DFT results

Crystal, Symmetry, System, Functional, Remark, Elastic Debye temperature [K], measured
AlCo, Pm-3m, keeping the TiCo lattice, GGA-PBEsol, doubtful, 538.4, "unstrained AlCo (Pm-3m): Debye temperature 630 K (calorimetric, adiabatic low-temperature calorimetry)"
L12 Ni3Fe, Pm-3m, -, GGA-PBEsol, -, 519.5, "Ni3Fe (phase not stated): Debye temperature 400 K (calorimetric, approximate value, specific heat)"
InGa3Al2Sb6, Cm, -, PET-MAD-S 1.6 (machine-learned potential), -, 247.4, -
Ba2AlTaO6, Fm-3m, -, r2SCAN+rVV10, -, 539.0, -
In2Al2PSb3, Pmm2, -, MACE-MPA-0+D3(BJ) (machine-learned potential), -, 230.4, -
HfSi2, Immm, -, MACE-MPA-0 (machine-learned potential), doubtful: it relaxed to a cell whose proportions differ from the given one's by over 8%, 321.1, -
RuIn2, Fddd, -, GGA-PBEsol, -, 293.1, -
TiSiC2, P3m1, -, GGA-PBE, -, 706.9, -
Ru2FeBi, Fm-3m, -, GGA-PBE, -, 292.9, -
Sn6GeSi3, Cm, -, SevenNet-0 (machine-learned potential), -, 191.3, -
open-framework Si (Si24), Cmcm, -, PET-MAD-S 1.6 (machine-learned potential), -, 565.3, "Si (diamond, Fd-3m): Debye temperature 645 K (300 K)"
wurtzite InP, P6_3mc, -, GGA-PBEsol, -, 292.6, InP (F-43m): Debye temperature 321 K